Computed values

1. trigonal Ag₂CaSe₂ (No. 164): DFT (PBEsol) lowest zone-center optical phonon frequency (negative if imaginary) 65.05 1/cm
2. scheelite-type ScLiF₄(001) surface, t_film = 12.5 Å: hybrid DFT (HSE06) calculated energy gap 8.49 eV
3. monoclinic H₂Cu₃O₂F₄ (No. 14), neutral O monovacancy (V_O), 44-atom supercell, elemental reference states: r2SCAN+D3(BJ) (remark: not the ground state; doubtful: it includes the strain energy of another functional's geometry) E_f 3.81 eV
4. monoclinic SiS₂ (No. 14), Pb incorporated on the Si sublattice (Pb_Si), 1 out of 12: rVV10 (remark: doubtful) calculated largest energy gap near the Fermi level 1.442 eV
5. trigonal Hg₂BeTe₃ (No. 156), Bi incorporated on the Te sublattice (Bi_Te) (site 4 of 6), 1 out of 24: DFT-LDA (remark: doubtful) net magnetic moment of the simulation cell (spin only) 0.179 μB, max. atomic spin moment m_s 0.026 μB
6. orthorhombic AlCa₂Si(010) surface (No. 38), t_film = 6.6 Å: DFT (r2SCAN) calculated energy gap 0.00 eV
7. hexagonal SnAt₂ (No. 186), atomically thin sheet, 3-layer: DFT (r2SCAN) ionization energy 5.38 eV
8. tetragonal Al₄Ir₅W(101) surface (No. 123), t_film = 11.4 Å: SG4 density of states N(E) averaged over approximately E_F ± 0.2 eV 0.389 states/eV per atom
9. monoclinic Bi₂Ir(001) surface (No. 12), t_film = 5.8 Å: vdW-DF-C09 (remark: doubtful: the cells may differ in a second way, such as a distortion that only some of them made, so their differences needn't come from the stated change) density of states N(E) averaged over approximately E_F ± 0.2 eV 0.679 states/eV per atom
10. trigonal Mg₂SrAs₂(112̄0) surface (No. 164), t_film = 13.2 Å: DFT (PBEsol) surface energy per unit area 0.85 J/m^2
11. orthorhombic Hg₂SeTe(110) surface (No. 31), t_film = 12.0 Å: PBEsol+D3 calculated energy gap 1.08 eV
12. Ta6WC7 (C2/m), (001) surface, 13.9 Å film: DFT (r2SCAN) density of states N(E) averaged over approximately E_F ± 0.2 eV 0.297 states/eV per atom
13. MgAu2ZnAl (P3m1): DFT (r2SCAN) cell parameter a 4.453 Å, lattice parameter c 5.225 Å, density 9.451 g/cm3, nearest-neighbor distance averaged over all atoms 2.556 Å, minimum interatomic distance 2.513 Å
14. rhombohedral OsBaF₆ (No. 148): SevenNet-l3i5+D3(BJ) (machine-learned potential) Voigt–Reuss–Hill shear modulus 21.36 GPa, polycrystalline Young's modulus (Hill) 55.06 GPa, elastic stiffness constant C11 74.75 GPa, elastic stiffness constant C12 28.10 GPa, elastic stiffness constant C13 22.66 GPa, elastic stiffness constant C33 96.33 GPa
15. trigonal Hf₂S(112̄0) surface (No. 164), t_film = 8.5 Å: DFT (PBEsol) density of states N(E) averaged over approximately E_F ± 0.2 eV 0.619 states/eV per atom
16. ZrSe2 (R-3m), sheet, 3 layers: HSE06+D3 ionization energy 6.14 eV [observed: ZrSe2 (P-3m1): ionisation energy 6.12 eV (single crystal, (001) face, photoemission)]
17. monoclinic Ga₄SeS₃ (No. 12): HSE06+D3 calculated energy gap 2.45 eV
18. monoclinic Al₆Cu₂AgNi (No. 8), neutral Al monovacancy (V_Al) (site 4 of 6), 30-atom supercell, elemental reference states: vdW-DF2 (remark: doubtful: it includes the strain energy of another functional's geometry) E_f -0.21 eV
19. tetragonal ZrF₄ (No. 141), Hf incorporated on the Zr sublattice (Hf_Zr), 1 out of 8: DD-RSH-CAM calculated largest energy gap near the Fermi level 11.80 eV, calculated gap between the highest occupied and lowest unoccupied levels 11.80 eV
20. rhombohedral Zn₄KP₃(112̄0) surface (No. 166), t_film = 10.0 Å: hybrid DFT (HSE06) nearest-neighbor distance averaged over all atoms 2.482 Å, film thickness (nucleus to nucleus) 9.012 Å, minimum interatomic distance 2.296 Å
21. L12 Fe₃Ge: hybrid DFT (HSE06) density of states N(E) averaged over approximately E_F ± 0.4 eV 0.316 states/eV per atom, spin polarization near the Fermi level -17.96 %, max. atomic spin moment m_s 2.950 μB [observed: ordered moment 2.2 μB (for Fe, magnetization and Mossbauer spectroscopy)]
22. K2NaCrF6 (Fm-3m), (110) surface, 11.7 Å film: r2SCAN+rVV10 electron affinity (EA) 2.23 eV
23. cubic Ir₃Fe (No. 221), Pt incorporated on the Ir sublattice (Pt_Ir), 16.7% Pt-doped: DFT (PBEsol) cell parameter a 3.791 Å, mean dopant–neighbour distance over the 12 closest atoms 2.680 Å, atomic volume change ΔΩ/Ω_0 3.603 %
24. monoclinic SrCsN₉ (No. 15), neutral N monovacancy (V_N) (site 3 of 5), 44-atom supercell, elemental reference states: hybrid DFT (HSE06) E_f 0.22 eV